We ran DFT-r2SCAN on K4H4TeSSe2 in Cm and found that its mean atomic volume is 26.6 Å3/atom.
We ran DFT-r2SCAN on AuLaO2 in R-3m and found that its mean atomic volume is 19.4 Å3/atom.
When Zn4STe3 in Amm2 is calculated with PET-OMat-S (machine-learned potential), the mean atomic volume is 27.1 Å3/atom.
We ran PBEsol+D3 on BeCd3TeS3 in R3m and found that its mean atomic volume is 23.0 Å3/atom.
When PtCu2Al in P4/mmm is calculated with BLYP, the mean atomic volume is 14.0 Å3/atom.
When Ca4BiTe2Br in I4/mmm is calculated with PET-OMat-S (machine-learned potential), the mean atomic volume is 32.8 Å3/atom.
We ran EAM (force field) on ZrTiTa2Mo6 in Amm2 and found that its mean atomic volume is 16.7 Å3/atom.
When Zr2Pt2GaSb in I-42d is calculated with r2SCAN+rVV10, the mean atomic volume is 20.5 Å3/atom.
When CaTlSeI in R3m is calculated with r2SCAN+rVV10, the mean atomic volume is 33.4 Å3/atom.
When SrRu2S4O2 in C2 (-1% biaxial strain in the (001) plane) is calculated with DFT-PBEsol, the mean atomic volume is 18.1 Å3/atom.
We ran DFT-r2SCAN on RbKPdBr4 in Pmmm and found that its mean atomic volume is 35.9 Å3/atom.
We ran DFT-PBEsol on TiCo2Ge in I4/mmm and found that its mean atomic volume is 12.0 Å3/atom.
When In3AlP3As in Amm2 ((010) plane strained biaxially by +1.2%) is calculated with r2SCAN+D3(BJ)-ATM, the mean atomic volume is 25.1 Å3/atom.
We ran HISS on Cd5S2Se2Te in R3m and found that its mean atomic volume is 22.6 Å3/atom.
We ran PET-OMat-S+D3(BJ) (machine-learned potential) on AlSb in F-43m (-1% biaxial strain in the (111) plane) and found that its mean atomic volume is 28.7 Å3/atom. Experimentally, unstrained AlSb (F-43m) has a volume of 28.86 Å³/atom (diffraction).
When Zn2SnSiN4 in I-4 ((001) plane strained biaxially by -1%) is calculated with r2SCAN+D3(BJ), the mean atomic volume is 11.5 Å3/atom.
We ran DFT-PBEsol on half-Heusler ZrPdSn ((111) plane strained biaxially by +2%) and found that its mean atomic volume is 21.4 Å3/atom. In the lab, unstrained ZrPdSn (F-43m) shows a volume of 21.05 Å³/atom (diffraction).
When tungsten oxytetrabromide in P1 is calculated with r2SCAN+rVV10, the mean atomic volume is 26.2 Å3/atom.
When Co2Ni2Ga3Hg in Fmmm is calculated with DFT-PBEsol, the mean atomic volume is 12.6 Å3/atom.
We ran rev-vdW-DF2 on 2H-tin disulfide in P-3m1 (uniaxial [11-20] strain of -0.8%) and found that its mean atomic volume is 22.9 Å3/atom.
We ran EAM (force field) on Co2FeAl in Fm-3m and found that its mean atomic volume is 12.2 Å3/atom.
We ran HSEsol on Rb2SnCd2Te4 in C2/m and found that its mean atomic volume is 35.3 Å3/atom.
When La4SnSe2S in I4/mmm is calculated with DFT-HSE06, the mean atomic volume is 29.3 Å3/atom.
When ZrNi5 in Cmmm is calculated with r2SCAN+rVV10, the mean atomic volume is 11.9 Å3/atom.
When YNiSi in P-6m2 is calculated with DFT-PBEsol, the mean atomic volume is 17.3 Å3/atom.
We ran DFT-r2SCAN on Ta2Nb3CN4 in P-6m2 and found that its mean atomic volume is 10.9 Å3/atom.
We ran DFT-PBEsol on CsK3Au2Bi2 in Pm and found that its mean atomic volume is 36.4 Å3/atom.
We ran DFT-PBEsol on TaAlSi in P3212 and found that its mean atomic volume is 15.3 Å3/atom.
We ran SevenNet-0 (machine-learned potential) on RbIn2TlSe4 in P-6m2 ((10-10) plane strained biaxially by -2%) and found that its mean atomic volume is 28.6 Å3/atom.
We ran rigid-ion Morse (force field) on TiSi3O8 in Cmmm and found that its mean atomic volume is 8.9 Å3/atom.
We ran DFT-PBEsol on Sr2CuAl in R3m and found that its mean atomic volume is 32.9 Å3/atom.
When Cd5STe4 in I-4m2 is calculated with MS1, the mean atomic volume is 33.1 Å3/atom.